Simulation summary

Compound & Symmetry & System & Method & Remark & Result & lab value \\
\hline
Fe$_{3}$Ni$_{3}$C$_{2}$ & C2, #5 & - & PET-OMat-S (machine-learned potential) & - & volume 9.9 Å³ per atom & - \\
InGaS$_{2}$ & P$\bar{3}$m1, #164 & (0001) in-plane biaxial strain of +1.5%, no out-of-plane cell relaxation & PBE+D3(BJ) & - & mean distance to the nearest neighbour 2.457 Å; shortest distance from Ga to its first shell of neighbours 2.404 Å; longest distance from Ga to its first shell of neighbours 2.632 Å & - \\
Pd3Au2CoSn2 & Pmm2 & - & rVV10 & not the ground state & net moment 0.17 μB per atom & - \\
Li2VNbO6 & Amm2 & - & PBE & - & energy of formation -2.39 eV per atom & - \\
AlB2-type HfB2 & P6/mmm & +0.8% uniaxial strain along [0001] & LDA & - & density of states within about 0.2 eV of the Fermi level 0.098 states/eV per atom; energy relative to the unstrained cell 0.644 meV/atom; uniaxial stress, positive in tension 3.446 GPa & - \\
CdSbTe$_{3}$ & C2/m, #12 & - & PBE+D3(BJ) & - & lattice constant a 7.170 Å; lattice constant b 12.46 Å; lattice constant c 7.691 Å; density 6.261 g/cm³; mean distance to the nearest neighbour 2.788 Å; β of the conventional cell 107.7 ° & - \\
Mg17Gd6Sn6C & Fm-3m & - & PBE+U & - & energy of formation -0.23 eV per atom & - \\
Ag3AsO3 & R3c & - & PBEsol & - & volume 13.8 Å³ per atom & - \\
SnSe & P6$_{3}$mc, #186 & - & rev-vdW-DF2 & - & energy of formation -0.31 eV per atom & SnSe (Pnma): formation enthalpy -91 kJ/mol (298 K, thermochemical tables) \\
TiSi & Cmmm, #65 & (001) in-plane biaxial strain of +4.5%, no out-of-plane cell relaxation & LDA & without LO-TO splitting & top optical phonon 324 cm⁻¹ & - \\
Ga$_{4}$SeS$_{3}$ & P3m1, #156 & under biaxial strain of -0.75% in the (0001) plane & PBE+D3(BJ) & - & hole mass (harmonic mean over directions) 0.365 m_e; energy relative to the unstrained cell 1.243 meV/atom; mean in-plane stress, positive in tension -1.009 GPa & - \\
MnFePtPd & Pmmm, #47 & - & PET-OMat-S (machine-learned potential) & not the ground state & bulk modulus 143 GPa & - \\